First-principles data

Within r2SCAN, δ′-NbN (P6₃/mmc) (+1.2% biaxial strain in the (0001) plane) is found to have a volume of 10.8 A^3/atom. Experimentally, unstrained NbN (P63/mmc) has a volume of 10.55 Å³/atom (diffraction).
gamma-TiAl (P4/mmm) (at 8 GPa) was studied in r2SCAN, where its volume equals 15.1 A^3/atom.
Within GFN1-xTB (tight binding), bcc Nb (-1% uniaxial strain along [110]) is found to have a volume of 19.0 A^3/atom. As measured, unstrained Nb (Im-3m) has a volume of 17.98 Å³/atom (diffraction).
B3 ZnO (+0.75% biaxial strain in the (001) plane) was studied in RPBE, where its volume equals 12.9 A^3/atom. Experimentally, unstrained ZnO (P63mc) has a volume of 11.90 Å³/atom (293 K, diffraction).
Within PBE, ScGaN2 (P3m1) (-3% biaxial strain in the (0001) plane) is found to have a volume of 12.8 A^3/atom.
Within PET-OMAD-S (machine-learned potential), B2 IrAl is found to have a volume of 13.4 A^3/atom.
Ta3Sb (Pm-3n) was studied in PBEsol, where its volume equals 18.0 A^3/atom. In the lab, it shows a volume of 18.24 Å³/atom (diffraction).
Within SevenNet-l3i5 (machine-learned potential), InAl₂N₃ (indium aluminum nitride) (I-4m2) is found to have a volume of 12.3 A^3/atom.